| Compound | Space group | Functional | Result | experiment |
|---|---|---|---|---|
| Ag2AlBS4 | C2 | DFT-PBEsol | lattice constant a 7.741 Å; b lattice parameter 9.672 Å; unit-cell parameter c 5.474 Å; crystallographic density D_x 4.375 g/cm³; mean nearest-neighbour distance 2.117 Å; average distance d_avg from Ag to the 4 nearest atoms 2.506 Å | - |
| CsCl-type PdYb | - | DFT (r2SCAN) | lattice constant a 3.464 Å | a = 3.446 Å (polycrystal, 295 K) |